First-principles data

| formula | space group | system | functional | volume [Å³ per atom] | expt. |
|---|---|---|---|---|---|
| RaAg2Hg2S4 | P4/nbm | - | r2SCAN+rVV10 | 28.6 | - |
| orthorhombic Se2W | Pnma | - | DFT-PBE | 25.0 | Se2W (P63/mmc): volume 20.15 Å³/atom (diffraction) |
| rhombohedral Ba4HfO12Ti3 | R-3m | - | r2SCANh | 13.9 | - |
| AgSnF6 | P-1 | - | DFT-r2SCAN | 14.5 | volume 14.73 Å³/atom (diffraction) |
| tetragonal Al6LaSc2 | I4_1/amd | - | DFT-PBE | 19.8 | - |
| hexagonal Fe2NSi3V3 | P6_3/mcm | - | DFT-PBEsol | 10.9 | - |
| cubic Li3Se4SnTl | P-43m | - | DFT-r2SCAN | 29.7 | - |
| MgAl6P6Te | Cmc21 | - | DFT-r2SCAN | 22.1 | - |
| trigonal CrFeSe2 | P-3m1 | - | DFT-r2SCAN | 17.8 | - |
| Mg3NbGa3 | R-3m | - | DFT-r2SCAN | 19.4 | - |
| orthorhombic AsAuRb2 | Cmcm | - | DFT-r2SCAN | 33.0 | - |
| MgThO3 | Pnma | no spin | r2SCAN+U | 12.3 | - |
| tetragonal CaNi4P3 | P4/mmm | - | DFT-r2SCAN | 13.2 | - |
| cubic BiBr6Cs2Cu | Fm-3m | nonmagnetic calculation | DFT-r2SCAN | 33.8 | - |
| orthorhombic GeK2Mn4Se3 | Amm2 | - | r2SCAN+rVV10 | 23.8 | - |
| rhombohedral Sb2Te3 | R-3m | - | DFT-PBE | 34.4 | volume 31.24 Å³/atom (diffraction) |